PBEsol run on YRuSn2, (001)-cut slab, approximately 11 Å thick, indexed in the ordered unit cell, with Pb on the outermost Sn sites finished: average nearest-neighbor distance = 2.781 Å, thickness d from the bottommost to the topmost atom = 10.61 Å, nearest-neighbour distance from a substitution site to the rest of the slab = 2.733 Å
HSE06 run on HfWCr4 [F-43m, no. 216], Mn substitutional on Cr, 1 of 16 replaced finished: substitution energy = 0.90 eV
HSE06 run on CdHg2S3 [Imm2, no. 44], (010) surface plane, film 12.4 angstroms in thickness finished: average nearest-neighbor distance = 2.503 Å, film thickness t from the outermost nuclear positions = 10.70 Å, shortest interatomic distance d_min = 2.464 Å
LDA run on BaSi [Pnma, no. 62], neutral Si vacancy, 32-atom supercell, Si-rich conditions (remark: doubtful: it includes the strain energy of another functional's geometry) finished: formation energy = 1.81 eV
HSEsol run on LaZnIn [P31m, no. 157], Cd substitutional on Zn (next to 3 In and 6 La), 1 of 9 replaced finished: density of states within about 0.4 eV of the Fermi energy = 0.513 states/eV per atom
r2SCAN+SOC run on Zr3Ti3Ge2P [P-62m, no. 189], W substitutional on Ti, 1 of 9 replaced (remark: doubtful: it includes the strain energy of another functional's geometry) finished: substitution energy = 1.40 eV
PBEsol run on CrIr5 [P-62m, no. 189], (10-10) surface plane, film 8.1 angstroms in thickness finished: net magnetization = 0.14 μB per atom
r²SCAN run on HfZrSn [P31m] finished: density of states within about 0.4 eV of the Fermi energy = 0.540 states/eV per atom
r2SCAN+D4 run on 24R-SiC, Cd substitutional on Si (site 1 of 8), x_Cd = 4.17% finished: computed width of the largest electronic gap close to EF = 0.929 eV, computed ε(lowest unoccupied) − ε(highest occupied) = 0.057 eV [experimental value: undoped SiC (24-layer polytype, R3m): band gap 2.73 eV (the lowest indirect exciton gap, at an unstated temperature)]
LAK run on Ge7Si5C2 [R3m, no. 160] finished: density of states within about 0.4 eV of the Fermi energy = 0.051 states/eV per atom
LDA run on In2Ga2PAs3 [Pm, no. 6], neutral In vacancy (next to 3 As and 1 P), calculated in a cell of 32 atoms (remark: doubtful) finished: cell spin magnetic moment = 0.000 μ_B, maximum site-projected spin moment = 0.000 μ_B
HSE06 run on ZrSeTe, I substitutional on Se in a sheet, 1 of 12 replaced (remark: doubtful: the k-mesh, or the interpolation on it, may be too coarse) finished: work function φ = 4.90 eV
r²SCAN run on Cs3Cl2Br [P-3m1], Se substituting for Br, 1 in 4 finished: computed width of the largest electronic gap close to EF = 3.616 eV, computed ε(lowest unoccupied) − ε(highest occupied) = 0.000 eV
PBEsol run on Ca2RuAg3O6 [C2/m, no. 12] (remark: not the ground state; doubtful: the moment doesn't fit the electron count, so bands are partly filled on this k-mesh) finished: density of states within about 0.4 eV of the Fermi energy = 0.266 states/eV per atom, degree of spin polarisation around EF = 33.98 %, maximum site-projected spin moment = 1.544 μ_B
r²SCAN run on NiAuIn4 [P4/mmm, no. 123] finished: density of states within about 0.2 eV of the Fermi energy = 0.350 states/eV per atom
HSE06 run on Y2Ni4AuAs3 [P-4m2, no. 115], neutral Ni vacancy (site 2 of 3), calculated in a cell of 30 atoms finished: density of states within about 0.4 eV of the Fermi energy = 0.396 states/eV per atom
rVV10 run on InSbS [C2/m, no. 12], Te substitutional on S, 1 of 12 replaced finished: substitution energy = 0.72 eV
r²SCAN run on NiSe2O5 [C2/c, no. 15], Fe substitutional on Ni, 1 of 4 replaced finished: cell spin magnetic moment = 2 μ_B, maximum site-projected spin moment = 3.561 μ_B
optB88-vdW run on Fe2Co3Ir7 [Cmmm, no. 65] finished: density of states within about 0.4 eV of the Fermi energy = 1.260 states/eV per atom, degree of spin polarisation around EF = -2.68 %, maximum site-projected spin moment = 2.479 μ_B
MS1 run on CsCl-type PdAl, Cu substitutional on Al, 1 of 16 replaced (remark: doubtful: it includes the strain energy of another functional's geometry) finished: substitution energy = 1.06 eV
LDA run on Co4InSe8 [I-4m2, no. 119], S substitutional on Se (3-fold site), 1 of 16 replaced finished: density of states within about 0.4 eV of the Fermi energy = 0.730 states/eV per atom
r2SCAN+D3(BJ)-ATM run on MgRuO4 [Pnc2, no. 30], neutral Ru on the Mg site, 24-atom simulation cell, with respect to the elemental phases finished: formation energy = 2.05 eV
TASK run on chalcopyrite CuBSe2 [I-42d], (110) surface, 7.4 Å film finished: CBM depth below vacuum = 3.39 eV
r²SCAN run on Sr2MgPoO6 [C2/m, no. 12], neutral O vacancy (3-fold site), calculated in a cell of 30 atoms finished: max. displacement of host atoms = 0.260 Å
r2SCAN+rVV10 run on MoTe2 [P-6m2], Sc substituting for Mo (site 2 of 3), 1 in 12 (remark: doubtful: the moment doesn't fit the electron count, so bands are partly filled on this k-mesh) finished: computed ε(lowest unoccupied) − ε(highest occupied) = 0.000 eV
PBEsol run on Pt3Ag5 [P4/mmm, no. 123], Mg substitutional on Ag (site 2 of 3), 1 of 20 replaced finished: substitution energy = -1.39 eV
HSE06+D3(BJ) run on TiSn4S5Se5 [Cm, no. 8], free-standing 2D crystal, 2L (remark: doubtful) finished: CBM depth below vacuum = 5.50 eV
r2SCAN+SOC run on Cd3ZnS3Te [P3m1, no. 156], (11-20) surface plane, film 10.3 angstroms in thickness (remark: doubtful: it includes the strain energy of another functional's geometry) finished: surface energy = 0.21 J/m2
r2SCAN+SOC run on Y2IrSi2 [P4/mbm], (100) surface, 6.4 Å film finished: density of states within about 0.2 eV of the Fermi energy = 0.783 states/eV per atom
HSE06 run on WPt14Pd [P4/mmm, no. 123], neutral Pt vacancy (site 4 of 5), 32-atom simulation cell, with respect to the elemental phases (remark: doubtful: it includes the strain energy of another functional's geometry) finished: formation energy = 1.16 eV
PBEsol run on Ta2WMo2S10, neutral W on the Ta site (site 1 of 2) in a sheet, 30-atom simulation cell, with respect to the elemental phases finished: formation energy = 0.58 eV
PBEsol run on In5Cl3I2 [C2/m] (remark: doubtful: it relaxed to a cell whose proportions differ from the given one's by over 8%) finished: atomic volume = 33.2 A^3/atom